{"compound": "alpha-MnMoO4-type chromium vanadate", "space_group": "C2/m", "method": "r²SCAN+U+rVV10", "G [GPa]": 62, "Young modulus [GPa]": 166}
{"compound": "YHf3Ir2", "space_group": "Fd-3m", "method": "r2SCAN", "density [g/cc]": 13.34, "energy relative to the most stable decomposition products [meV atom⁻¹]": 193, "E_coh per atom [eV per atom]": 6.88, "DOS at the Fermi level [per eV per atom]": 0.97}
{"compound": "Zr2Pd", "space_group": "I4/mcm", "method": "r2SCAN", "net magnetization [μB/atom]": 0.00}
{"compound": "Cd24Be7SnSe32", "space_group": "P-43m", "method": "PBEsol", "density [g/cc]": 5.52, "energy relative to the most stable decomposition products [meV atom⁻¹]": 48}
{"compound": "antiferroelectric lead zirconate", "system": "interstitial F atom (F_i)", "method": "r²SCAN, against HSE06's band edges", "donor ionisation energy (EC − ED) [eV]": 2.76, "acceptor transition level relative to the valence band maximum [eV]": 1.10, "deepest defect transition level, from the nearer of the VBM and CBM [eV]": 1.10}
{"compound": "NaAg8Al4", "space_group": "I4/mmm", "method": "r²SCAN+rVV10", "density [g/cc]": 7.32, "energy relative to the most stable decomposition products [meV atom⁻¹]": -5, "E_coh per atom [eV per atom]": 3.26, "DOS at the Fermi level [per eV per atom]": 0.21}
{"compound": "Bi16CdNi7O48", "space_group": "C2/m", "method": "r²SCAN+U", "E_f [eV per atom]": -1.06}
{"compound": "Cu2GeTe2S", "space_group": "Cmc2_1", "method": "HSE06+D3", "net magnetization [μB/atom]": 0.00}
{"compound": "Mg3Ag2", "space_group": "R-3m", "system": "(10-17) slab", "method": "r2SCAN", "surface energy σ [J/m^2]": 0.95}
{"compound": "Sr2Ta2O7 (strontium pyrotantalate)", "space_group": "Cmcm", "method": "r²SCAN+rVV10", "density [g/cc]": 7.05, "energy relative to the most stable decomposition products [meV atom⁻¹]": -3, "E_coh per atom [eV per atom]": 7.03}
{"compound": "CaNi27Si26", "space_group": "Pm-3m", "method": "r2SCAN", "density [g/cc]": 6.46, "E_coh per atom [eV per atom]": 4.84, "DOS at the Fermi level [per eV per atom]": 0.239}
{"compound": "CaScBi", "space_group": "I4/mmm", "method": "revTPSS", "E_f [eV per atom]": -0.73}
{"compound": "chalcopyrite magnesium silicon arsenide", "method": "HSE06", "calculated minimum direct band gap [eV]": 1.82, "calculated energy gap including spin-orbit interaction [eV]": 1.77, "density [g/cc]": 3.59, "energy relative to the most stable decomposition products [meV atom⁻¹]": -13, "observed": "band gap 1.83 eV"}
{"compound": "BaGa2Sb2", "space_group": "Pnma", "system": "interstitial Zn atom (Zn_i)", "method": "the study of a defect (r²SCAN+rVV10, against HSE06's band edges)", "defect formation energy at mid-gap under the most favorable growth conditions [eV]": 1.40, "interstitial formation energy at mid-gap (elemental reference) [eV]": 1.35}
{"compound": "FeVTe2", "space_group": "P2_1/c", "system": "(100) slab", "method": "r²SCAN+rVV10", "surface energy σ [J/m^2]": 0.18}
{"compound": "MgO", "space_group": "Pm-3m", "method": "r2SCAN", "volume per atom [Å³ per atom]": 9.0, "observed": "MgO (Fm-3m): volume 9.35 Å³/atom (300 K, diffraction)"}
{"compound": "Gd2GeBr2", "space_group": "P-3m1", "method": "r²SCAN+rVV10", "E_f [eV per atom]": -1.64}
{"compound": "LuIn24Al7N32", "space_group": "P1", "system": "(-111) slab", "method": "r2SCAN", "surface energy σ [J/m^2]": 1.52}
{"compound": "BaSn2P2", "space_group": "R-3m", "method": "r²SCAN, for its lowest face", "surface formation energy per unit area [J/m^2]": 0.19, "ionisation potential (IP) of the facet [eV]": 4.08}
{"compound": "Ba2Zn3Ge5", "space_group": "Ibam", "method": "r2SCAN", "bulk modulus [GPa]": 58}
{"compound": "Zr8V15SbO56", "space_group": "R3", "method": "r2SCAN", "E_f [eV per atom]": -2.83}
{"compound": "La12Ni6Zn", "space_group": "Im-3", "method": "r2SCAN", "density [g/cc]": 6.61, "energy relative to the most stable decomposition products [meV atom⁻¹]": -2, "E_coh per atom [eV per atom]": 4.26, "DOS at the Fermi level [per eV per atom]": 0.90}
{"compound": "Sc2Ir5GeB2", "space_group": "P4/mbm", "method": "r2SCAN", "E_f [eV per atom]": -0.84}
{"compound": "Nd3SbTe2", "space_group": "Immm", "method": "r²SCAN+rVV10", "bulk modulus [GPa]": 63}
{"compound": "CeMnSi", "space_group": "P4/nmm", "system": "(001) slab", "method": "r2SCAN", "work function [eV]": 2.44}
{"compound": "Nb2AlB6", "space_group": "P6/mmm", "system": "(0001) slab", "method": "PBEsol", "work function [eV]": 4.66}
{"compound": "CuGa2Te4", "space_group": "I-42m", "method": "r²SCAN+rVV10", "volume per atom [Å³ per atom]": 28.7}
{"compound": "Ti2CSb", "space_group": "P63/mmc", "system": "(10-13) surface", "method": "PBEsol", "work function [eV]": 4.34}
{"compound": "MgHgSeS", "space_group": "R3m", "system": "native Hg interstitial (Hg_i)", "method": "r²SCAN+rVV10, against HSE06's band edges", "donor ionisation energy (EC − ED) [eV]": 0.18, "deepest defect transition level, from the nearer of the VBM and CBM [eV]": 0.18}
{"compound": "KLaCuTe4", "space_group": "P4/nmm", "method": "HSE06", "calculated VBM–CBM gap [eV]": 0.00}
{"compound": "Cu2Ga2Se3S", "space_group": "C2", "method": "r2SCAN", "volume per atom [Å³ per atom]": 21.0}
{"compound": "L12 Zr3Al", "method": "r²SCAN+rVV10", "volume per atom [Å³ per atom]": 20.8, "observed": "volume 21.18 Å³/atom (diffraction)"}